Simulation summary

According to rev-vdW-DF2, a sheet of 3R-NbS2 (R3m) (3 layers) has a work function of 6.31 eV. At the DFT (r2SCAN) level, a 2D sheet of 6R-TaSe<sub>2</sub> (2 layers) (remark: doubtful) shows a work function of 5.51 eV. Experiment gives TaSe2 (P63/mmc) a work function of 5.5 eV (film, 4 layers, in-situ ultraviolet photoemission). According to DFT (LDA), the (100) Nb1 Sb2 Ta1 surface (Imm2, no. 44) (3.7 Å film) has a work function of 4.98 eV. At the DFT-PBEsol level, the (111) L12 NaPb<sub>3</sub> surface (16.8 Å film) shows a work function of 3.50 eV. At the DFT (LDA) level, a 2D sheet of Mo1 Te4 W1 (Pmn2<sub>1</sub>, no. 31) (2 layers) shows a work function of 4.62 eV. According to DFT-PBEsol, a thin film exposing the (10-10) face of N1 Nb1 (about 10 Å thick, with Zr for the outermost Nb) has a work function of 3.52 eV. At the DFT-PBE level, the (100) surface of PdPtS2 (P2/m) (21.4 Å film) shows a work function of 5.31 eV. According to vdW-DF, the (11-20) surface of Li4MgHg2Ge (R3m) (9.1 Å film) has a work function of 3.18 eV. According to r²SCAN+rVV10, the (100) surface of PtNiSi2 (Pmn21) (5.2 Å film) has a work function of 4.82 eV. At the DFT-PBEsol level, the (11-20) Co1 Pd1 surface (P-6m2, no. 187) (8.0 Å film) shows a work function of 4.69 eV. According to PBE+rVV10L, the (010) Ge2 Sb2 Te5 surface (Cm, no. 8) (9.0 Å film) has a work function of 4.61 eV. Experiment gives Ge2 Sb2 Te5 (metastable rock salt, Fm-3m) a work function of 5.1 eV (film, (111) face, laser photoemission). At the DFT-PBE level, the (001) surface of rock-salt LaTe (Fm-3m) (16.2 Å film) shows a work function of 2.90 eV. According to DFT (r2SCAN), a thin film exposing the (311) face of Rh (about 11 Å thick, with Pt for the outermost Rh) has a work function of 5.35 eV. At the r²SCAN+SOC level, the (11-20) C1 Mo1 N1 Ta1 surface (P3m1, no. 156) (5.9 Å film) shows a work function of 3.79 eV. At the rVV10 level, a thin film exposing the (010) face of S2 Ti1 V1 (about 12 Å thick (on the ordered crystal's own axes), with Zr for the outermost Ti) shows a work function of 3.61 eV. At the DFT-PBEsol level, the (11-20) Co1 Ni1 Pt1 surface (P3m1, no. 156) (3.9 Å film) shows a work function of 4.96 eV. At the DFT-PBEsol level, a thin film exposing the (0001) face of Te (about 8 Å thick, with S for the outermost Te) shows a work function of 5.22 eV. At the DFT-PBE level, the (001) Bi2 Ca1 surface (Cmcm, no. 63) (11.3 Å film) shows a work function of 3.76 eV. At the DFT-PBE level, a (001) film of NiSi (about 8 Å thick) shows a work function of 4.51 eV. At the DFT (r2SCAN) level, Nb substituting for W in a sheet of WSe2 (25% Nb) shows a work function of 5.50 eV. According to DFT-PBEsol, a (110) film of TaTe4 (about 9 Å thick) has a work function of 4.09 eV. At the DFT-PBEsol level, the (001) rock-salt GeC surface (15.2 Å film) shows a work function of 4.59 eV. At the DFT (LDA) level, the (010) Hf1 N3 Ti1 Zr1 surface (Imm2, no. 44) (9.0 Å film) shows a work function of 2.56 eV. At the DFT (r2SCAN) level, the (110) Al2 Ni1 Rh1 surface (P4/mmm, no. 123) (6.2 Å film) shows a work function of 4.82 eV.